wurtzite-derived Mg2PN3 / DFT-HSE06 / volume per atom: 10.8 A^3/atom [measured: volume = 10.87 Å³/atom (diffraction)]
TlPb2Se3 (P-3m1, No. 164) / r2SCAN+rVV10 / volume per atom: 28.3 A^3/atom
Hf3SnO8 (P1, No. 1) / r2SCAN+rVV10 / volume per atom: 11.6 A^3/atom
Li(C2H3N)(BF4) (P2_1/c, No. 14) / DFT-r2SCAN / volume per atom: 11.5 A^3/atom [measured: volume = 11.87 Å³/atom (110 K, diffraction)]
Rb2W3O9(TeO3) (P31c, No. 159) / r2SCAN+rVV10 / volume per atom: 15.3 A^3/atom [measured: volume = 15.46 Å³/atom (diffraction)]
Ba5V3O13 (P6_3/m, No. 176) / DFT-r2SCAN / volume per atom: 17.9 A^3/atom
Zn4SeS3 (Pmm2) / r2SCAN+rVV10 / volume per atom: 20.1 A^3/atom
Fe8Si (I4/mmm, No. 139) / DFT-r2SCAN / volume per atom: 11.6 A^3/atom